Computed values

tetragonal barium tin zirconium oxide BaSnZr2O6 (space group I-42m) | DFT (LDA) (remark: doubtful) | direction-averaged hole mass mh (harmonic mean): 1.211 m_0
trigonal zirconium tin selenide ZrSn3Se8 (space group P-3m1), +3% strain along [1-100], no Poisson relaxation | SevenNet-l3i5+D3(BJ) (machine-learned potential) | strain energy Es: 5.603 meV per atom | axial stress under uniaxial loading (tensile positive): 2.237 GPa
tetragonal Fe-Co-Pt-Ni compound Fe4CoPtNi2 (space group P4/mmm) | DFT-PBE | average volume per atom: 12.3 Å3/atom
rhombohedral lanthanum yttrium aluminum oxide LaYAl2O6 (space group R32), -2% [0001] uniaxial strain | DFT-r2SCAN | average strain perpendicular to the loading direction: 0.376 %
rhombohedral SiSn (space group R-3m) | PBEsol+SOC | density of states within about 0.2 eV of the Fermi energy: 0.234 states/eV per atom | average Fermi velocity: 4.394 10⁵ m/s
trigonal Se (space group P3_121), (0001)-plane biaxial strain: -1.5% | r²SCAN+rVV10 | average volume per atom: 26.3 Å3/atom [measured: unstrained Se (P3121): volume 27.26 Å³/atom (diffraction)]
rock-salt MgS (space group Fm-3m) | optB88-vdW | bulk modulus: 75 GPa [measured: bulk modulus 78.9 GPa]
wurtzite CdS (space group P6_3mc) | DFT-PBE | bulk modulus: 54 GPa [measured: bulk modulus 60.7 GPa (greenockite, single crystal, 298 K, adiabatic, constant electric field)]
tetragonal barium strontium titanium oxide BaSrTi2O6 (space group P4/mmm), (100)-plane biaxial strain: +1.2% | DFT-PBE | calculated bandgap energy: 1.68 eV [measured: Ba0.5Sr0.5TiO3 (alloy, Pm-3m): optical gap 3.2 eV (film, spin-coated at 8000 rpm on Si, annealed at 850 C, Tauc plot from reflectance)]
orthorhombic sodium lithium sulfide Na5LiS6 (space group Amm2), (010)-plane biaxial strain: +1.6% | WC | average volume per atom: 22.0 Å3/atom
cubic La-Au-Cd-Cu compound LaAuCdCu (space group F-43m), at 6 GPa | DFT-PBEsol | density of states within about 0.2 eV of the Fermi energy: 0.842 states/eV per atom | average Fermi velocity: 4.692 10⁵ m/s
LiMgPdHg (space group F-43m) | DFT-PBE | lattice constant a: 6.525 Å | crystallographic density Dx: 8.087 g/cc | nearest-neighbor distance averaged over all atoms: 2.825 Å
tetragonal lead tin selenide Pb4SnSe5 (space group I4/mmm), (001)-plane biaxial strain: +1.5% | DFT-PBEsol | average volume per atom: 28.8 Å3/atom
hexagonal zinc aluminum oxide Zn2Al2O5 (space group P6_3/mmc) | DFT-PBEsol | direction-averaged hole mass mh (harmonic mean): 1.125 m_0
orthorhombic SnGeS2 (space group Pmn2_1) | DFT (LDA) | average volume per atom: 21.0 Å3/atom
PdPBr (space group P212121), -1.5% biaxial strain in the (100) plane | DFT-PBEsol (remark: doubtful: the gap is so narrow that the bands may be crossed or inverted) | calculated direct gap Eg,dir: 0.330 eV